{"formula": "BiSBr", "case": "isolated sheet", "xc": "DFT-PBE", "E_vac − E_CBM [eV]": 4.95}
{"formula": "In3AlAsSb3", "sg": "R3m", "xc": "PET-OMat-S (machine-learned potential)", "remark": "without LO-TO splitting", "maximum zone-center phonon frequency (no LO-TO splitting) [cm-1]": 199}
{"formula": "Pb₂ZrTiO₆", "sg": "R3m", "case": "(0001)-plane biaxial strain: -0.8%", "xc": "DFT-PBEsol", "harmonic mean of the directional hole effective masses [m0]": 0.607, "E(ε) − E(0) [meV/atom]": 1.716, "mean biaxial stress (tension positive) [GPa]": -2.338}
{"formula": "tetragonal K₂SnCl₆", "case": "under uniaxial strain of -3% in the [001] direction", "xc": "rSCAN", "remark": "doubtful", "harmonic mean of the directional hole effective masses [m0]": 1.463}
{"formula": "HfZrN", "sg": "Cmmm", "case": "under uniaxial strain of -1% in the [010] direction", "xc": "DFT-PBEsol", "wavenumber of the lowest-lying optical phonon at the Brillouin zone centre (negative if imaginary) [cm-1]": 31.76}
{"formula": "AuInSn", "sg": "Cm", "xc": "DFT (LDA)", "average volume per atom [Å^3/atom]": 22.7}
{"formula": "LiC", "sg": "Immm", "case": "-1% biaxial strain in the (001) plane", "xc": "MACE-MPA-0 (machine-learned potential)", "average volume per atom [Å^3/atom]": 11.5, "expt.": "unstrained LiC (Immm): volume 11.99 Å³/atom (diffraction)"}
{"formula": "infinite-layer CaFeO₂", "sg": "P4/mmm", "xc": "DFT (LDA)", "average volume per atom [Å^3/atom]": 10.8, "expt.": "volume 12.69 Å³/atom (diffraction)"}
{"formula": "GaAlPSb", "sg": "Pmm2", "xc": "SCAN", "remark": "doubtful: it includes the strain energy of another functional's geometry", "formation energy [eV atom⁻¹]": -0.31}
{"formula": "ZrMoC2", "sg": "P4/mmm", "case": "-1.5% biaxial strain in the (001) plane", "xc": "DFT-r2SCAN", "DOS within ~0.2 eV of EF [states/eV per atom]": 0.402, "average electron speed at the Fermi level [10⁵ m/s]": 6.569, "mean biaxial stress (tension positive) [GPa]": -10.51}
{"formula": "HfZrTi₂Si₈", "sg": "Amm2", "case": "(001)-plane biaxial strain: +1%", "xc": "DFT-r2SCAN", "DOS within ~0.4 eV of EF [states/eV per atom]": 0.253, "E(ε) − E(0) [meV/atom]": 2.977, "mean biaxial stress (tension positive) [GPa]": 3.122}
{"formula": "Ta₂NbMoP₄", "sg": "P3m1", "case": "+4.5% biaxial (0001) strain at constant perpendicular cell length", "xc": "DFT-PBEsol", "DOS within ~0.2 eV of EF [states/eV per atom]": 0.324, "E(ε) − E(0) [meV/atom]": 73.73, "mean biaxial stress (tension positive) [GPa]": 15.88}
{"formula": "InSbTe₃", "sg": "C2/m", "case": "at the lattice parameters of BiSbTe₃", "xc": "r2SCAN+D3(BJ)-ATM", "DOS within ~0.2 eV of EF [states/eV per atom]": 0.474}
{"formula": "BaSrTi₂O₆", "sg": "P4mm", "case": "under uniaxial strain of -1.2% in the [100] direction", "xc": "RPBE", "E(ε) − E(0) [meV/atom]": 1.087, "σ (uniaxial, tension positive) [GPa]": -2.164}
{"formula": "TiNbRu₄Al₂", "sg": "P4/mmm", "case": "+2% biaxial (001) strain at constant perpendicular cell length", "xc": "PET-OMAD-S (machine-learned potential)", "E(ε) − E(0) [meV/atom]": 17.03, "mean biaxial stress (tension positive) [GPa]": 9.325}
{"formula": "Nb₂TiVO₈", "sg": "Cm", "xc": "DFT-r2SCAN", "average volume per atom [Å^3/atom]": 12.7}
{"formula": "Sc₅In₂N₇", "sg": "I4/mmm", "xc": "DFT-PBE", "remark": "doubtful: the gap is so narrow that the bands may be inverted", "conduction-band effective mass [m0]": 0.25}
{"formula": "ordered Sc₀.₅In₀.₅N", "sg": "P4/mmm", "case": "under uniaxial strain of -1.5% in the [100] direction, other dimensions fixed", "xc": "PET-MAD-S 1.6 (machine-learned potential)", "remark": "without LO-TO splitting", "maximum zone-center phonon frequency (no LO-TO splitting) [cm-1]": 520}
{"formula": "AgCrS₂", "sg": "R3m", "case": "(0001)-plane biaxial strain: +1%", "xc": "PBE+U", "magnetic moment [μ_B/atom]": 0.75}
{"formula": "CdGe2SnO5", "sg": "P3m1", "xc": "optB88-vdW", "DOS within ~0.2 eV of EF [states/eV per atom]": 0.107}
{"formula": "NaLaSn2O6", "sg": "Fm-3m", "xc": "DFT-PBEsol", "remark": "doubtful", "harmonic mean of the directional hole effective masses [m0]": 1.214}
{"formula": "LuAgOS", "sg": "I-4m2", "xc": "SevenNet-0 (machine-learned potential)", "average volume per atom [Å^3/atom]": 17.4}
{"formula": "delafossite ScCuO₂", "sg": "R3̄m", "case": "applied [112̄0]–[11̄00] shear of +0.75%", "xc": "DFT-PBEsol", "E(ε) − E(0) [meV/atom]": 0.155, "τ_shear [GPa]": 0.536}
{"formula": "WMoS₃Se", "sg": "P3m1", "case": "(0001)-plane biaxial strain: -2.25%", "xc": "GFN1-xTB (tight binding)", "remark": "doubtful: it relaxed to a cell whose proportions differ from the given one's by over 8%", "average volume per atom [Å^3/atom]": 17.0}
{"formula": "TaNbW₅Mo", "sg": "R3m", "case": "(0001)-plane biaxial strain: +1.6%", "xc": "DFT-r2SCAN", "DOS within ~0.2 eV of EF [states/eV per atom]": 0.381, "E(ε) − E(0) [meV/atom]": 11.30, "mean biaxial stress (tension positive) [GPa]": 7.098}
{"formula": "ordered InP₀.₅As₀.₅", "sg": "P4̄m2", "case": "+2% biaxial (110) strain at constant perpendicular cell length", "xc": "PET-OMAD-S (machine-learned potential)", "wavenumber of the lowest-lying optical phonon at the Brillouin zone centre (negative if imaginary) [cm-1]": 60.91}
{"formula": "FeS₂", "sg": "Pnnm", "case": "at the lattice parameters of FeSe₂", "xc": "HSE03", "computed minimum vertical band gap [eV]": 2.417}
{"formula": "GaAlB2N4", "sg": "P3m1", "case": "at 8 GPa", "xc": "PBE+D3(BJ)", "a-axis lattice constant [Å]": 2.586, "c [Å]": 12.53, "crystal density [g/cm³]": 3.991, "average nearest-neighbor distance [Å]": 1.733, "shortest bond length from N to its first coordination sphere [Å]": 1.493, "maximum distance from N to its first-shell neighbors [Å]": 2.086}
{"formula": "beta-Fe₂PO₅", "case": "(001)-plane biaxial strain: +1%", "xc": "DFT-PBEsol", "a-axis lattice constant [Å]": 5.388, "c [Å]": 12.30, "crystal density [g/cm³]": 4.143, "average nearest-neighbor distance [Å]": 1.731, "shortest bond length from P to its first coordination sphere [Å]": 1.543, "maximum distance from P to its first-shell neighbors [Å]": 1.543, "expt.": "unstrained Fe2PO5 (α, Pnma): density 4.039 g/cm³ (single crystal); unstrained Fe2PO5 (β, I41/amd): a = 5.336, c = 12.457 Å"}
{"formula": "CrTi6C4Ge", "sg": "P-6m2", "xc": "DFT-PBE", "crystal density [g/cm³]": 5.164, "average nearest-neighbor distance [Å]": 2.221, "a-axis lattice constant [Å]": 3.068, "c [Å]": 18.15, "average Ge-site bond length (6 nearest neighbors) [Å]": 2.759}
{"formula": "Y2NiSiO6", "sg": "P4/mmm", "case": "on the lattice of La2NiSiO6", "xc": "DFT-PBE", "magnetic moment [μ_B/atom]": 0.06}
{"formula": "PbGeO2", "sg": "P4/nmm", "xc": "vdW-DF-cx", "harmonic mean of the directional hole effective masses [m0]": 0.928, "C11 [GPa]": 85.33, "C12 [GPa]": 85.30, "C13 [GPa]": 17.80, "C33 [GPa]": 32.11}